DFT results

LaSe₂ (C2/m, #12)
functional: PBEsol
volume per atom: 28 Å³ per atom

C40 VSi₂ (P6₂22, #180), uniaxially strained by -2.4% along [112̄0]
functional: r²SCAN
volume per atom: 12 Å³ per atom
experimental value: unstrained VSi2 (P6422): volume = 12.82 Å³/atom (diffraction)

InGaAl2N4 (Pmm2)
functional: PBEsol
volume per atom: 12 Å³ per atom

ZnV₂O₆ (Amm2, #38), P = 4 GPa
functional: OFR2
volume per atom: 14 Å³ per atom
experimental value: ZnV2O6 (C2) at ambient pressure: volume = 11.07 Å³/atom (diffraction)

ordered ZnS₀.₇₅Se₀.₂₅ (P4̄m2, #115)
functional: BLYP+U
volume per atom: 21 Å³ per atom

1T-HfSe2 (P-3m1), -2.4% uniaxial strain along [11-20]
functional: PET-OMAD-S+D3(BJ) (machine-learned potential)
volume per atom: 22 Å³ per atom

Ag₂Al (I4/mmm, #139)
functional: r²SCAN
volume per atom: 16 Å³ per atom

Li₂HgBr₄ (I4̄2m, #121), P = 0.5 GPa
functional: PBEsol+D3(BJ)
volume per atom: 25 Å³ per atom

2H-Au, starting from hexagonal close packing
functional: GAM
volume per atom: 19 Å³ per atom
experimental value: volume = 17.77 Å³/atom (diffraction)

NaInSi (P4/nmm)
functional: PBEsol
volume per atom: 24 Å³ per atom

KBr₂ (C2/m, #12)
functional: HSE06
volume per atom: 42 Å³ per atom

Ag₂ZnGeTe₄ (I4̄, #82)
functional: HISS+SOC
volume per atom: 30 Å³ per atom